formula & space group & system & method & remark & result & experiment \\
\hline
BiOS & I4/mmm & S vacancy & the study of a defect (r2SCAN+rVV10, against HSE06's band edges) & - & mid-gap defect formation energy in the most favourable chemical-potential limit 0.28 eV & - \\
monoclinic MnBO3 & C2/c & ion: Cu, by: interstitial, directions: 1 & a learned potential (on structures that it relaxed and DFT didn't) & - & E_m (Cu_i, lowest-barrier path, MLIP) 0.283 eV & - \\
monoclinic Ga2Ni3Sc & C2/m & non-spin-polarized & r2SCAN & - & D_calc 7.47 g/cm³; cohesion energy 4.48 eV atom⁻¹; density of states at the Fermi level 0.459 per eV per atom & - \\
monoclinic Mg2Ge2As3P & C2 & H interstitial defect & the study of a defect (r2SCAN, against HSE06's band edges) & - & mid-gap defect formation energy in the most favourable chemical-potential limit 1.56 eV & - \\
In3SbS2 & Immm & - & RPBE & +0.07 eV on another face & RPBE-calculated adsorption energy E_ads for OH 0.34 eV & - \\
orthorhombic In2Co (111) & Fddd & - & r2SCAN+rVV10 & - & specific surface energy 0.96 J/m2 & - \\
cubic GaIn3O6 & Ia-3 & - & derived from HSE06, and from the study of doping limits (r2SCAN, against HSE06's band edges) & - & energy difference between the n-type and p-type doping limits 3.37 eV & - \\
SrCaSn & Pnma & - & r2SCAN & no self-trapped carrier was found & self-trapping energy for holes 0.00 eV & - \\
monoclinic Zr2Hf3Si4 (100) & P2_1/c & - & r2SCAN & - & work function Φ 4.92 eV & - \\
rhombohedral Sc8C4N & R-3m & - & r2SCAN & - & net spin moment 0.08 μ_B/atom & - \\
orthorhombic GaY2Si & Amm2 & - & r2SCAN & - & atomic volume 22.8 Å³ per atom & - \\
rhombohedral GaInTe & R-3m & - & r2SCAN+rVV10 & - & net spin moment 0.00 μ_B/atom & - \\
monoclinic LaTlP2S6 & P2_1/c & - & an estimate of Ce³⁺'s light (r2SCAN+U ΔSCF and a learned potential's force constants) & - & estimated Ce³⁺ Stokes shift 0.22 eV; estimated PL linewidth of each Ce(III) doublet component at T = 300 K 185 meV & - \\
cubic perovskite HfPbO3 & - & - & HSE06 & - & computed VBM–CBM gap 3.50 eV & HfPbO3 (perovskite, Pbam): band gap 3.4 eV (optical measurement) \\
β-Ca3N2 & - & - & G0W0@r2SCAN & - & computed E_g^dir (G0W0+SOC) 1.98 eV; smallest vertical gap minus band gap by single-shot GW including spin-orbit effects 0.09 eV & - \\
monoclinic RbC4O3N2H4Cl & P2_1/c & - & r2SCAN, with faces that a learned potential relaxed and DFT didn't & - & formation energy of a 5 nm nanoparticle from MLIP-relaxed slabs (no DFT relaxation) -0.775 eV atom⁻¹ & - \\